formula	space group	system	method	result	experiment
ordered Hg$_{0.5}$Zn$_{0.5}$S$_{0.5}$Te$_{0.5}$	Cm	-	DFT-PBE	cell length a 7.365 Å; lattice parameter b 4.264 Å; c-axis lattice parameter 14.50 Å; calculated density 6.299 g/cm³; ⟨d$_{NN}$⟩ 2.569 Å; mean separation ⟨d⟩ between sulfur and its 4 closest neighbors 2.515 Å	-
PdTeSe	P3m1	S atom occupying a Se lattice site (SSe), on 1 of 9 sublattice sites	DFT-r2SCAN	cell length a 3.916 Å; c-axis lattice parameter 5.042 Å; average distance from the impurity site to the 3 nearest atoms 2.486 Å; change in cell volume per atom -0.658 %	-
SnZnCdO$_4$	Pmma	Sb atom occupying a Sn lattice site (SbSn), on 1 of 4 sublattice sites	DFT-PBE	cell length a 6.285 Å; lattice parameter b 3.313 Å; c-axis lattice parameter 9.130 Å; average distance from the impurity site to the 6 nearest atoms 2.085 Å; change in cell volume per atom 1.093 %	-
ordered SnGe$_{0.5}$Si$_{1.5}$N$_4$	Imm2	B atom occupying a Si lattice site (BSi) (4-fold site), on 1 of 6 sublattice sites	DFT-PBE	cell length a 5.825 Å; lattice parameter b 6.040 Å; c-axis lattice parameter 8.327 Å; average distance from the impurity site to the 4 nearest atoms 1.872 Å; change in cell volume per atom 0.351 %	-
Tc$_2$ThSi$_2$	I4/mmm	Ge atom occupying a Si lattice site (GeSi), (001) biaxial strain ε$_∥$ = +1.6% (ordered-cell indexing), 1 of 10 sublattice sites	DFT-PBEsol	cell length a 4.259 Å; c-axis lattice parameter 9.684 Å; average distance from the impurity site to the 5 nearest atoms 2.493 Å; change in cell volume per atom 0.515 %	-
zinc-blende GaSb	F-43m	Ge atom occupying a Ga lattice site (GeGa), 6.25% Ge doping	DFT-PBEsol	cell length a 6.134 Å; average distance from the impurity site to the 4 nearest atoms 2.700 Å; change in cell volume per atom 1.010 %	-
tetragonal FeTe	-	-	rev-vdW-DF2	cell length a 3.616 Å; c-axis lattice parameter 6.474 Å; calculated density 7.198 g/cm³; ⟨d$_{NN}$⟩ 2.566 Å; mean interlayer distance 6.474 Å	a = 3.82, c = 6.28 Å (tetragonal PbO-type, 300 K, powder XRD), density = 6.8 g/cm³
Zr$_2$CN	R-3m	B atom occupying a C lattice site (BC), 14.3% B doping	DFT-PBE	cell length a 3.301 Å; c-axis lattice parameter 16.18 Å; average distance from the impurity site to the 6 nearest atoms 2.352 Å; change in cell volume per atom 0.808 %	-